First-principles data

## ordered Ga$_{0.25}$Al$_{0.75}$N [P3m1]
hybrid DFT (HSE06) results
theoretical band gap: 4.51 eV
experimental value: Ga0.25Al0.75N (alloy, wurtzite, P63mc): band gap 5.25 eV (film, 300 K, deep-UV photoluminescence)

## KBiO$_2$ [R$\bar{3}$m]
BLYP results
theoretical band gap: 0.99 eV

## WMoSe2Te2 [P3m1]
r2SCAN+rVV10 results
theoretical band gap: 0.70 eV

## BiGaS$_3$ [R3c], at the lattice parameters of BiInS$_3$
PBE0@PBE results
theoretical band gap: 1.67 eV

## LuBiAl$_2$O$_6$ [P4/mmm]
PBEsol+U results
theoretical band gap: 2.85 eV

## ordered Ge$_{0.5}$Si$_{0.5}$O$_2$ [I4$_1$md]
PBE0@PBE results
theoretical band gap: 5.76 eV

## ordered Hf$_{0.5}$Zr$_{0.5}$S$_{0.5}$Se$_{1.5}$ [P3m1], (0001) plane strained biaxially by +0.75%
hybrid DFT (HSE06) results
theoretical band gap: 1.04 eV

## Cd$_6$S$_3$SeTe$_2$ [P3m1]
hybrid DFT (HSE06) results
theoretical band gap: 0.88 eV